Calculated properties

Ti4Nb2Mo, thin film exposing the (001) face, thickness ≈ 12 Å, indexed as {11-20} in the underlying hexagonal cell, V substituted for the outermost Nb; HSE06; workfunction: 4.05 eV
(010) Rh5Cu surface (C2/m), 3.8-Å-thick slab; r²SCAN; surface energy γ: 2.45 J/m²
CsNaTlBi (R3m); GGA-PBEsol; theoretical bandgap: 0.22 eV
BaMgF4 (barium magnesium fluoride) (Cmc21), (010) surface, 14.6-Å-thick slab; BEEF-vdW; theoretical bandgap: 6.43 eV; vs expt.: bulk BaMgF4 (Cmc21): optical gap 9.5 eV (absorption onset from transmission and excitation spectra)
ordered ZnSe0.125Te0.875 (Pmm2); r²SCAN; cell parameter a: 4.290 Å; b lattice parameter: 8.579 Å; lattice constant c: 12.09 Å
CaLa9Y2 (P4/mmm), neutral Y monovacancy, 24-site supercell; HSE06; density of electronic states g(E) within roughly 0.4 eV on either side of the Fermi level: 1.137 states/eV per atom
CoNi (Pnma), (100) surface, 8.5 Å film; GGA-PBEsol; magnetization M: 1.21 Bohr magnetons per atom
(100) ordered In0.2Ga0.8As surface (I-4m2), 4.1-Å-thick slab; GGA-PBEsol; ionization potential: 5.07 eV
Zr2TiO6 (P42/mnm), (001) surface, 14.1 Å film; SevenNet-l3i5+D3(BJ) (machine-learned potential); surface energy γ: 2.03 J/m²
ordered Mg0.125Cd0.875Se0.375Te0.625 (Cm), neutral Cd monovacancy (site 2 of 5), 32-site supercell; r²SCAN-L; theoretical largest gap near EF: 1.211 eV; theoretical ε(lowest unoccupied) − ε(highest occupied): 0.000 eV
Ta2NbWS8 (P3m1), P dopant on a S site (site 4 of 8), 1 in every 32 substituted; r²SCAN+rVV10; substitution energy: 2.22 eV
(010) Mg4La2PtCu surface (Amm2), 10.8-Å-thick slab; optB86b-vdW; workfunction: 3.41 eV